How well do first-principles methods describe Na2CdPb (F-43m)?

Lattice constant a: calculated: DFT-PBEsol 7.344 Å; DFT (r2SCAN) 7.366 Å; DFT-PBE 7.506 Å | experiment: 7.39 Å (diffraction)
Volume: calculated: PBE+D3(BJ) 24.5 Å³/atom; r²SCAN+SOC 25.09 Å³/atom; WC 24.91 Å³/atom; LAK 26.8 Å³/atom; DFT-PBE 26.43 Å³/atom; r²SCAN+rVV10 24.68 Å³/atom; PBE+SOC 26.63 Å³/atom; PET-OMat-S (machine-learned potential) 26.54 Å³/atom; revPBE 27.5 Å³/atom; DFT (r2SCAN) 25.02 Å³/atom; DFT-PBEsol 24.64 Å³/atom; PET-MAD-S 1.6 (machine-learned potential) 24.87 Å³/atom; DFT (LDA) 22.84 Å³/atom; PET-OMAD-S (machine-learned potential) 24.77 Å³/atom | experiment: 25.22 Å³/atom (diffraction)